half-Heusler yttrium platinum antimonide by DFT-HSE06 => computed smallest direct gap 1.019 eV; vs observed: band gap 0.16 eV (high-temperature resistivity)
KMgSb in P4/nmm, no. 129 by DFT-HSE06 => computed smallest direct gap 1.978 eV
ordered In0.5Ga0.25Al0.25N in Pm, no. 6, +2% axial strain in the [001] direction by HSE06@PBE => computed smallest direct gap 1.665 eV
WMoSe2Te2 in P3m1, +1.5% biaxial strain in the (0001) plane by PBE0 => computed smallest direct gap 2.250 eV
InGa2Al2N5 in Cm by DFT-r2SCAN => computed smallest direct gap 2.133 eV
rutile-type zirconia, +0.5% (001) biaxial strain by HSE06@PBE => computed smallest direct gap 5.616 eV; vs observed: unstrained ZrO2 (monoclinic, P21/c): smallest direct gap 5.3 eV (electron energy loss spectroscopy)
Zr2S3Se in P3m1 by optB88-vdW => computed smallest direct gap 1.025 eV
ScVAs2Br2 in Pm, no. 6, uniaxial [010] strain of +1.5%, laterally clamped by PBE+D3(BJ) => computed smallest direct gap 0.694 eV
PbGe3Se4 in Cm, +1% biaxial strain in the (010) plane by DFT-HSE06 => computed smallest direct gap 0.596 eV
SnO2 in P3221 by PBE0 => computed smallest direct gap 4.077 eV; vs observed: SnO2 (P42/mnm): band gap 3.5 eV (n-type electrode)
K2AgBi in Cmcm, no. 63 by GLLB-SC => computed smallest direct gap 2.206 eV
cubic hafnium oxide in Fm-3m, no. 225, 4 GPa by RPBE => computed smallest direct gap 3.922 eV; vs observed: HfO2 (monoclinic, P21/c) at ambient pressure: smallest direct gap 5.61 eV (powder, 300 K, diffuse reflectance)
InGaAlP3 in P3m1, no. 156 by PBE+D3(BJ) => computed smallest direct gap 0.974 eV
HfZr2O6 in C2, no. 5 by PBE0@PBE => computed smallest direct gap 6.947 eV
Ga3AsSb2 in P3m1, no. 156, +3% (0001) biaxial strain by DFT-r2SCAN (remark: doubtful: the gap is so narrow that the bands may be crossed or inverted) => computed smallest direct gap 0.124 eV
InGaAl2N4 in Pm, +2.4% biaxial strain in the (010) plane by HSE06@PBE => computed smallest direct gap 2.462 eV